Calculated properties

We ran PBEsol on CsIO6Sr2 (R3, rhombohedral) and found that its static dielectric constant κ is 10.5.
When AuBaO2 (C2/m, monoclinic) is calculated with r2SCAN, the static dielectric constant κ is 15.5.
When InGa2AlAs4 (R3m) is calculated with r2SCAN (remark: doubtful), the static dielectric constant κ is 13.2.
We ran r2SCAN+D3(BJ)-ATM on AsHKNa (P3m1, trigonal) and found that its static dielectric constant κ is 11.0.
We ran PBEsol on As3HgO6Tl (R3, rhombohedral) and found that its static dielectric constant κ is 13.0.
We ran r2SCAN on LaTaO4 (lanthanum orthotantalate) (Cmc2_1, orthorhombic) (-1% uniaxial strain parallel to [010]) and found that its static dielectric constant κ is 45.9. In the lab, unstrained LaTaO4 (monoclinic P21/c) shows a static permittivity of 21.2 (ceramic, 300 K, infrared reflectivity fit).
When YWN3 (R3c) (-2% uniaxial strain along [11-20]) is calculated with PBEsol, the static dielectric constant κ is 81.2.
When Rb2GeSeTe (P21/m) (on the lattice of K2GeSeTe) is calculated with PBEsol (remark: doubtful), the static dielectric constant κ is 12.8.
We ran PBEsol on Ca2Sn3O8 (C2/m) (-2% uniaxial strain along [010]) and found that its static dielectric constant κ is 9.6.
When Ba3HfO9Sn2 (P-3m1, trigonal) is calculated with r2SCAN, the static dielectric constant κ is 20.9.
We ran r2SCAN+D3(BJ)-ATM on ZnCd2S3 (P-3m1) (remark: doubtful) and found that its static dielectric constant κ is 46.6.
We ran PBEsol on Al2In3N8Sc3 (P2/m, monoclinic) (-1% uniaxial strain parallel to [010]) and found that its static dielectric constant κ is 50.0.
When Ga2Te5 (I4/m) (+1.2% uniaxial strain along [001]) is calculated with PBEsol (remark: doubtful), the static dielectric constant κ is 25.3.
When scheelite-type lanthanum orthoarsenate (at p = 1.5 GPa) is calculated with r2SCAN, the static dielectric constant κ is 14.2.
When SiO2 (silicon(IV) oxide) (Pbca, orthorhombic) is calculated with PBEsol, the static dielectric constant κ is 10.2. When SiO2 (amorphous) is measured, the static permittivity is 3.9 (298 K).
When LaAuO2 (R-3m) is calculated with r2SCAN, the static dielectric constant κ is 12.9.
When ordered Ga1.5In0.5S3 (R3, rhombohedral) is calculated with PBEsol (remark: doubtful), the static dielectric constant κ is 25.0.
When As4GeMg2Si (I-4, tetragonal) is calculated with r2SCAN, the static dielectric constant κ is 11.5.
We ran PBEsol on C2SiZr (P6_3mc, hexagonal) (remark: doubtful) and found that its static dielectric constant κ is 23.2.
When PbBiO2F (P21/m) (+0.75% uniaxial strain along [001]) is calculated with PBEsol, the static dielectric constant κ is 24.5.
We ran r2SCAN on Ca2O3Zn (P-3m1, trigonal) and found that its static dielectric constant κ is 22.2.
We ran PBEsol on BaIO6Rh (P312, trigonal) and found that its static dielectric constant κ is 11.1.
We ran PBEsol+D3(BJ)-ATM on RbMgH2F (P4/mmm) and found that its static dielectric constant κ is 7.9.
When KY2NbO6 (R3) is calculated with r2SCAN, the static dielectric constant κ is 14.6.
When BeMgTe4Zn2 (P3m1, trigonal) is calculated with r2SCAN, the static dielectric constant κ is 9.1.
When KLi2PS4 (I-42m) is calculated with PBEsol, the static dielectric constant κ is 7.4.
When Ag2ZnCl4 (I-42m) is calculated with PBEsol, the static dielectric constant κ is 6.7.
We ran r2SCAN on Al7P4Sb2As (P1) and found that its static dielectric constant κ is 10.5.
When KInO2 (P63/mmc) is calculated with PBEsol, the static dielectric constant κ is 10.1.
We ran PBEsol on As2BrIZn4 (I-4, tetragonal) (-0.8% isotropic strain within the (100) plane) (remark: doubtful) and found that its static dielectric constant κ is 14.0.
We ran PBEsol on Na2YBiTeSe3 (Pm) and found that its static dielectric constant κ is 22.2.
We ran PBEsol on MgS2SeZn2 (P3m1, trigonal) and found that its static dielectric constant κ is 8.7.